When Cu2B2STeSe2 in C2, no. 5 is calculated with LDA, the mean atomic volume is 16.6 Å3/atom.

When the cadmium zinc oxide Cd2Zn3O5 in R3m, no. 160 is calculated with r2SCAN, the mean atomic volume is 13.4 Å3/atom.

When the Zr-Pt-Pd compound ZrPtPd2 in P4/mmm, no. 123 is calculated with PBEsol, the mean atomic volume is 15.7 Å3/atom.

We ran rMS-RPBEl on B2 NiMn (under uniaxial strain of +4.5% in the [001] direction) and found that its mean atomic volume is 12.4 Å3/atom. When unstrained NiMn (Pm-3m) is measured, the volume is 13.23 Å³/atom (diffraction).

We ran rVV10 on AsSeCl in P3m1 (-1.5% biaxial strain in the (0001) plane) and found that its mean atomic volume is 24.2 Å3/atom.

We ran HSE06 on the potassium samarium selenide KSmSe2 in R-3m, no. 166 and found that its mean atomic volume is 31.2 Å3/atom.

We ran HSE06 on the zirconium titanium silicide ZrTiSi4 in C2/m, no. 12 and found that its mean atomic volume is 15.1 Å3/atom.

We ran r2SCAN on the Sc-Hf-Zr compound Sc9Hf2Zr in Immm, no. 71 (under uniaxial strain of -0.75% in the [010] direction) and found that its mean atomic volume is 23.9 Å3/atom.

We ran vdW-DF-cx on the Y-Zr compound YZr3 in P4/mmm, no. 123 and found that its mean atomic volume is 24.2 Å3/atom.

We ran r2SCAN on the Ni-Cu-Zn compound NiCu2Zn in Fm-3m, no. 225 and found that its mean atomic volume is 11.6 Å3/atom. As measured, NiCu2Zn (P4/mmm) has a volume of 12.01 Å³/atom (diffraction).

We ran r2SCAN on Sn4GeSi3 in Cm, no. 8 and found that its mean atomic volume is 27.6 Å3/atom.

We ran r2SCAN+rVV10 on the cesium sodium indium iodide Cs2NaInI4 in P2/m, no. 10 and found that its mean atomic volume is 46.0 Å3/atom.